Formula  Symmetry  Case  measured  Method  Remark  Result
LaScP (lanthanum scandium phosphide)  No. 139  -  -  GGA-PBEsol  doubtful: the average over energy may be far from the value at the Fermi level itself, and can even change the other way  DOS within ~0.2 eV of E_F 1.327 states/eV per atom
cubic BaTiO3  Pm-3m  +1.5% uniaxial strain along [110], other dimensions held  -  PET-OMAD-S+D3(BJ) (machine-learned potential)  -  total energy per atom referenced to zero strain 2.871 meV/atom; uniaxial stress σ (positive in tension) 4.890 GPa
BiSb3Te6  -  ultrathin sheet, under an in-plane biaxial strain of +1.5%  -  LAK  -  VBM depth below vacuum 5.1 eV
ZnSiN2  P-6m2  -  -  PET-MAD-S 1.6 (machine-learned potential)  without LO-TO splitting  ω_max(Γ) 735 cm⁻¹
CoNiO2 (cobalt nickel oxide)  No. 166  -  -  PET-OMat-S (machine-learned potential)  -  cell volume per atom 10 Å3/atom
HfSi3C2Ge2  P3m1  -  -  GGA-PBEsol  doubtful  DOS within ~0.2 eV of E_F 0.126 states/eV per atom
CsLiTa2O6 (cesium lithium tantalum oxide)  No. 25  -  -  HSE06@PBE  -  computed smallest valence-to-conduction band gap at the same k-point 5.384 eV
Sr2HfTiO6 (strontium hafnium titanium oxide)  No. 87  (001) biaxial strain, ε = +3.6%  -  GGA-PBE  -  average electron effective mass 0.76 m₀
ordered W0.125Mo0.875  No. 10  (100) biaxial strain, ε = -1.2%  -  GGA-PBE  -  DOS within ~0.2 eV of E_F 0.620 states/eV per atom
tungsten carbide  No. 160  -  WC (P-6m2): volume = 10.38 Å³/atom (diffraction)  optB88-vdW  -  cell volume per atom 11 Å3/atom
A15 Ta3Au  Pm-3n  +3% biaxial strain in the (110) plane  unstrained Ta3Au (Pm-3n): volume = 17.78 Å³/atom (diffraction)  GGA-PBEsol  -  cell volume per atom 18 Å3/atom
ordered W0.75Mo0.25Se2  No. 187  pressure: 8 GPa  -  GGA-PBE  -  computed energy band gap 0.5 eV
tin(IV) nitride  No. 220  -  -  GGA-PBEsol  without LO-TO splitting  ω_max(Γ) 698 cm⁻¹
La2MgIn9 intermetallic  No. 164  (0001) biaxial strain, ε = -1.5%  -  PET-OMat-S (machine-learned potential)  -  cell volume per atom 26 Å3/atom
beta-silicon nitride  -  -  Si3N4 (cubic spinel, Fd-3m): band gap = 4.8 eV (powder, soft X-ray absorption and emission spectroscopy)  PBEsol+D3(BJ)  -  computed smallest valence-to-conduction band gap at the same k-point 4.345 eV
Li2Ag3FeF8 (lithium silver iron fluoride)  No. 166  -  -  PBE+U  -  maximum local spin moment 4.430 Bohr magnetons
24R-silicon carbide  No. 160  -  SiC (phase not stated): electron mass = 0.6 m_e (mean value)  GGA-PBEsol  -  average electron effective mass 0.45 m₀
NaLaZr2O6 (sodium lanthanum zirconium oxide)  No. 123  pressure: 12 GPa  -  GGA-PBE  -  lattice parameter a 4.010 Å; lattice parameter c 8.226 Å; mass density 5.527 g/cm^3; mean nearest-neighbour distance 2.178 Å; minimum first-shell distance around La 2.685 Å; d_max from La to its first coordination shell 2.836 Å
EuNi9Sn2 intermetallic  No. 127  -  -  PBE+U  -  total magnetic moment per atom 0.5 μB per atom
ordered Ta0.5Nb0.5C  No. 174  -  -  PET-OMAD-S (machine-learned potential)  -  elastic stiffness coefficient c44 124.3 GPa
SrLa intermetallic  No. 166  -  -  AM05  without LO-TO splitting  ω_max(Γ) 112 cm⁻¹
FeCoNi intermetallic  No. 10  +1.6% [001] uniaxial strain, lateral dimensions fixed  unstrained Fe0.3333Co0.3333Ni0.3333 (alloy, Fm-3m): saturation moment per atom = 1.7 μB (5 K, SQUID magnetometry)  GGA-PBE  -  total magnetic moment per atom 1.6 μB per atom
gamma-cuprous bromide  -  -  band gap = 2.94 eV (298 K)  GFN1-xTB (tight binding)  -  computed energy band gap 2.2 eV
CoFe intermetallic  No. 187  (0001) biaxial strain, ε = -1.5%  unstrained CoFe (CuZn type, Pm-3m): ordered moment = 3 μB (for Fe, ordered state)  r2SCAN meta-GGA  -  DOS within ~0.2 eV of E_F 0.928 states/eV per atom; average Fermi velocity 3.416 10⁵ m/s; spin polarization near the Fermi level -72.53 %; maximum local spin moment 2.766 Bohr magnetons; total energy per atom referenced to zero strain 7.970 meV/atom; mean biaxial stress (tension positive) -7.697 GPa
NaLiH2  P4/mmm  -  -  GGA-PBEsol  -  cell volume per atom 11 Å3/atom
CuSnO2  P4mm  -  -  PBE+D3(BJ)  -  cell volume per atom 15 Å3/atom
MoP  P-6m2  at 10 GPa  MoP (P-6m2) at ambient pressure: density = 7.2 g/cm³ (X-ray); MoP (WC type, hexagonal, P-6m2) at ambient pressure: a = 3.23, c = 3.207 Å  GGA-PBE  -  lattice parameter a 3.185 Å; lattice parameter c 3.167 Å; mass density 7.578 g/cm^3; mean nearest-neighbour distance 2.426 Å
ordered Si2.5Ge0.5N4  No. 6  (001) biaxial strain, ε = +2%  -  PBE0@PBE  -  computed energy band gap 5.8 eV
SbScO3  No. 99  -  -  rev-vdW-DF2  -  directional harmonic mean hole mass ⟨1/m_h*⟩⁻¹ 0.575 m₀
vacancy-ordered double perovskite Cs2PdI6  -  using the Rb2PdI6 cell parameters  -  PET-OMat-S (machine-learned potential)  -  VRH shear modulus G 5.37 GPa; VRH Young's modulus 13.84 GPa; elastic stiffness coefficient c11 15.70 GPa; elastic stiffness coefficient c12 8.56 GPa; elastic stiffness coefficient c44 7.06 GPa; Poisson's ratio (Voigt–Reuss–Hill average) 0.289
Pb2ScVO6 (lead scandium vanadium oxide)  No. 38  -  -  r2SCAN meta-GGA  -  minimum optical phonon frequency ω_min at the Γ point (imaginary modes negative) 49.24 cm⁻¹
SrCaHf2O6 (strontium calcium hafnium oxide)  No. 121  -  -  MACE-MPA-0 (machine-learned potential)  -  cell volume per atom 14 Å3/atom